DFT results

## Cd2 Pb1 Se6 Zn3 [Cm, no. 8]
rev-vdW-DF2 results
theoretical band gap Eg: 1.11 eV

## Hf1 S4 Zr1 [C2/m, no. 12], atomically thin sheet, layer number N = 1
HSE06@PBE results
theoretical band gap Eg: 2.20 eV

## CdSnI3Br [Cm], sheet, 2 layers
PBE0@PBE results
theoretical band gap Eg: 3.11 eV

## lead(II) oxide [Pmn21, no. 31], atomically thin sheet, 3L
HSE06@PBE results
remark: doubtful: the k-points may have missed a band edge, or a crossing of bands
theoretical band gap Eg: 2.84 eV
expt.: bulk PbO (P4/nmm): band gap = 1.94 eV (300 K, optical absorption)